Calculated properties

According to r2SCAN meta-GGA, TlTcO₃ (space group #221) has a volume of 12.3 Å³/atom. At the r2SCAN meta-GGA level, Zr₅N₆ (space group #12) shows a volume of 12.9 Å³/atom. At the r2SCAN meta-GGA level, Ag2BeGeSe4 (space group I-4) shows a volume of 23.0 Å³/atom. According to r²SCAN+U, CaV₃O₆ (space group #137) has a volume of 10.4 Å³/atom. Experimentally, Cs2GeCl6 (Fm-3m) has a volume of 29.56 Å³/atom (diffraction). According to rev-vdW-DF2, Cs₂GeCl₆ (caesium hexachlorogermanate) (space group #225) has a volume of 29.4 Å³/atom. According to r2SCAN meta-GGA, Sr₄RhPd (space group #15) has a volume of 33.2 Å³/atom. According to r2SCAN meta-GGA, Fe3Ni (space group Fm-3m) has a volume of 11.6 Å³/atom. According to r2SCAN meta-GGA, V3GaC (space group Cmcm) has a volume of 12.0 Å³/atom. According to r2SCAN meta-GGA, NdBiO₂Cl₂ (space group #129) has a volume of 18.8 Å³/atom. When IrTe2 (C2) is measured, the volume is 23.77 Å³/atom (100 K, diffraction). According to r²SCAN+D4, trigonal iridium ditelluride has a volume of 24.4 Å³/atom. In experiments on PdBi2 (C2/m), the volume is 24.95 Å³/atom (diffraction). According to r²SCAN+rVV10, froodite (PdBi₂) has a volume of 25.1 Å³/atom. In the lab, RbScO2 (P63/mmc) shows a volume of 14.63 Å³/atom (diffraction). According to r2SCAN meta-GGA, RbScO₂ (space group #166) has a volume of 14.7 Å³/atom.